Simulation summary

| crystal | symmetry | system | method | remark | result | experiment |
|---|---|---|---|---|---|---|
| ZnHg5Te6 | P31m | - | PET-OMAD-S (machine-learned potential) | - | bulk modulus 43 GPa | - |
| WMoO6 | P4/mmm | at 10 GPa | PBE | - | average DOS within approximately ±0.2 eV of the Fermi level 0.057 states/eV per atom | - |
| Y4Bi3Sb | Pm-3m | +4.5% shear strain between [110] and [001] | r²SCAN | without LO-TO splitting | highest phonon wavenumber at q = 0 (without LO–TO splitting) 152 cm^-1 | - |
| RbKMnF4 | I4mm | -1.5% biaxial strain in the (100) plane | SevenNet-0+D3(BJ) (machine-learned potential) | - | E(ε) − E(0) 2.119 meV/atom; ⟨σ∥⟩ (tension positive) -1.334 GPa | - |
| SnSiO4 | Cmmm | +3% biaxial strain in the (001) plane | PBEsol | - | lowest q = 0 optical phonon frequency ν_opt (minus sign if imaginary) 151.5 cm^-1; one-third of the trace of the high-frequency dielectric tensor 4.226; direction-averaged n(0) 2.056 | - |
| TaSe2 | - | nanosheet, -1% biaxial strain in its plane | PBEsol | - | work function φ 5.40 eV | - |
| InAlN2 | P3m1 | - | revPBE | - | cell volume per atom 13.6 Å^3/atom | - |
| Y4Bi2NbSbS14 | C2/m | - | PBE | - | ΔHf -1.01 eV atom⁻¹ | - |
| Cs2CdSnCl6 | P4/mmm | - | r²SCAN | - | theoretical minimum direct band gap 1.549 eV | - |
| MgLu2S4 | Fd-3m | - | HSE06@PBE | - | theoretical bandgap 2.94 eV | - |
| PbSiGe2 | P3m1 | +0.75% biaxial strain in the (0001) plane | LDA | doubtful | mean Fermi velocity ⟨vF⟩ 4.051 10⁵ m/s | - |
| AuScPb2 | Fm-3m | - | r²SCAN | - | theoretical bandgap 0.00 eV | - |
| wurtzite ZnS | P6_3mc | - | PBE | - | theoretical minimum direct band gap 2.288 eV | band gap = 3.91 eV (2H, 2 K, gap at Gamma) |
| BAl3N2P2 | Pm | - | LDA | - | theoretical minimum direct band gap 0.674 eV | - |
| LiMnAs | P4/nmm | - | BLYP | - | magnetization M 0.00 Bohr magnetons per atom | - |
| GaCCl | P-3m1 | - | LDA | - | cell volume per atom 14.6 Å^3/atom | - |
| SnSe2 | - | nanosheet | PBE+D3(BJ) | - | E_vac − E_CBM 5.20 eV | - |
| TiNbSi2 | Cmmm | +1.2% biaxial strain in the (001) plane | PBEsol | - | longest Si–neighbour distance in the first coordination sphere 2.964 Å; lattice strain perpendicular to the (001) planes -1.110 % | - |
| MgCdSSe | Pmm2 | - | HSE06 | - | theoretical bandgap 2.55 eV | - |
| TiWTaC3 | C2 | - | PBE | - | average DOS within approximately ±0.4 eV of the Fermi level 0.354 states/eV per atom | - |
| AlF3 | Pm-3m | -1.5% uniaxial strain along [001] | SCAN | - | cell volume per atom 11.4 Å^3/atom | unstrained AlF3 (R-3c): volume = 10.90 Å³/atom (diffraction) |
| rock-salt ZrN | Fm-3m | - | PBEsol | - | stiffness matrix element C44 121.9 GPa; ν_VRH 0.254; speed of sound (longitudinal, polycrystalline) 8.066 km/s; transverse elastic wave velocity in the polycrystal 4.634 km/s; elastic-constant Debye temperature TD 673.3 K | C44 = 138 GPa (295 K, neutron scattering), Poisson's ratio = 0.25, Debye temperature = 515 K (calorimetric, heat capacity) |
| ilmenite-type MgGeO3 | R-3 | on the lattice of MgCoO3 | SevenNet-0 (machine-learned potential) | - | polycrystalline shear modulus in the Voigt-Reuss-Hill approximation 93.06 GPa; Young's modulus (Voigt–Reuss–Hill average) 241.7 GPa; stiffness matrix element C11 362.6 GPa; stiffness matrix element C12 160.8 GPa; stiffness matrix element C13 115.8 GPa; stiffness matrix element C33 303.1 GPa | - |
| TaW2MoN4 | P-3m1 | -2.4% biaxial strain in the (0001) plane, other dimensions held | r²SCAN | - | mean nearest-neighbour distance 2.160 Å; shortest N nearest-neighbour distance 2.148 Å; longest N–neighbour distance in the first coordination sphere 2.185 Å | - |
| Na4Fe4PAs3 | Pmm2 | - | PET-OMat-S (machine-learned potential) | - | lowest q = 0 optical phonon frequency ν_opt (minus sign if imaginary) 92.87 cm^-1 | - |
| rock-salt HfC | Fm-3m | -1% uniaxial strain along [001] | PET-MAD-S 1.6 (machine-learned potential) | - | cell volume per atom 12.4 Å^3/atom | - |
| Mg4HfSiO8 | C2/m | at 4 GPa | r²SCAN | - | theoretical minimum direct band gap 4.221 eV | - |
| Sn5Ge7 | P3 | - | PET-OMat-S (machine-learned potential) | - | stiffness matrix element C44 26.02 GPa | - |
| InAlO3 | Imma | - | PBE0@PBE | - | theoretical minimum direct band gap 4.183 eV | - |
| YAl2 | Fd-3m | - | WC | - | average DOS within approximately ±0.2 eV of the Fermi level 0.640 states/eV per atom | - |
| HfZrN2 | P-6m2 | - | PBEsol | - | a 3.143 Å; cell length c 5.414 Å; mass density 10.67 g/cm³; mean nearest-neighbour distance 2.258 Å | - |
| Co3NiSi8 | I4/mmm | - | PBEsol | doubtful | average DOS within approximately ±0.4 eV of the Fermi level 0.268 states/eV per atom | - |